DFT results

Compound, Symmetry, System, Functional, Mean atomic volume [Å³/atom], experiment
Ti2SiGe3, "Pc, No. 7", -, r2SCAN, 15, -
RbFeMo2O8 (rubidium iron molybdate), "P-3m1, No. 164", uniaxial strain ε = -3% along [1-100], PET-OMat-S (machine-learned potential), 18, -
HfSi5N8, "I-4, No. 82", -, PET-MAD-S 1.6 (machine-learned potential), 10, -
InGa4Sb5, "I-4, No. 82", -, MACE-MPA-0 (machine-learned potential), 31, -
Cd3MgZn2O6, P31m, -, LDA, 14, -
C40 vanadium digermanide, -, -, MACE-MPA-0 (machine-learned potential), 15, -
Ca2SiO4 (dicalcium silicate), "P21/c, No. 14", -, MACE-MPA-0 (machine-learned potential), 14, volume = 12.38 Å³/atom (diffraction)
WReTe4, "Cm, No. 8", under an applied pressure of 3 GPa, r2SCAN+D3(BJ), 24, -
Cd7S5Se2, R3m, -1% uniaxial strain along [1-100], Stillinger-Weber (force field), 25, -
ScInN2, "R-3m, No. 166", under biaxial strain of +2% in the (11-20) plane, PET-OMat-S (machine-learned potential), 13, -
LaAu, "Cmcm, No. 63", -, r2SCAN, 28, -
CsK3Hg4Sb4, "P2/m, No. 10", uniaxial strain ε = +1.5% along [100], PBE, 38, -
Sc4InN5, "C2/m, No. 12", -, PET-MAD-S 1.6 (machine-learned potential), 12, -
Ca2Zr2SSe5, "Amm2, No. 38", -, PBE, 29, -
Sc6InN7, "R-3m, No. 166", under an applied pressure of 6 GPa, optB88-vdW, 11, -
rock salt scandium phosphide, "Fm-3m, No. 225", -, SevenNet-l3i5 (machine-learned potential), 19, volume = 18.74 Å³/atom (diffraction)
hexagonal boron nitride, -, -, r2SCAN+rVV10, 9, volume = 9.04 Å³/atom (diffraction)
Ba2F3Cl, R3m, -, PBEsol, 23, -
chalcopyrite magnesium silicon arsenide, "I-42d, No. 122", -, PET-OMat-S (machine-learned potential), 24, -
rutile niobium dioxide, -, -, PBEsol, 12, NbO2 (I41/a): volume = 11.72 Å³/atom (diffraction)
half-Heusler MgCuBi, -, -, PET-OMAD-S (machine-learned potential), 21, -
VAsO5 (vanadyl arsenate), "P-1, No. 2", -, PBE+D3(BJ), 15, "VAsO5 (P21/c): volume = 11.92 Å³/atom (298 K, diffraction)"
Ti2NbVN4, "C2/m, No. 12", under biaxial strain of -0.8% in the (100) plane, GFN1-xTB (tight binding), 8, -
Au (gold), "Fm-3m, No. 225", -, EAM (force field), 18, "volume = 16.88 Å³/atom (293 K, diffraction)"